Computed values

According to r²SCAN, AuScPb2 [Fm-3m] has a V/N of 24 Å³/atom.
At the GGA-PBE level, trigonal Al$_{2}$Nb$_{3}$TiC$_{2}$ [P$\bar{3}$m1, #164] shows a V/N of 14 Å³/atom.
As measured, GaN (P63mc) has a volume of 11.52 Å³/atom (diffraction). According to PET-OMAD-S+D3(BJ) (machine-learned potential), wurtzite GaN [P6$_{3}$mc, #186] has a V/N of 11 Å³/atom.
According to LAK, KScTi2O6 [Pmm2] has a V/N of 13 Å³/atom.
At the PET-OMat-S (machine-learned potential) level, rhombohedral ZnCo$_{4}$Fe$_{2}$Si [R$\bar{3}$m, #166] shows a V/N of 11 Å³/atom.
At the PBE+D3 level, rhombohedral B$_{2}$Al$_{5}$P$_{2}$As$_{5}$ [R3m, #160] shows a V/N of 20 Å³/atom.
At the EAM (force field) level, rhombohedral Cu$_{2}$Co$_{8}$TaTi [R3m, #160] (-2% uniaxial deformation along [0001]) shows a V/N of 12 Å³/atom.
At the LDA level, tetragonal Pd$_{2}$BaP$_{2}$ [P4/mmm, #123] (at p = 1 GPa) shows a V/N of 19 Å³/atom.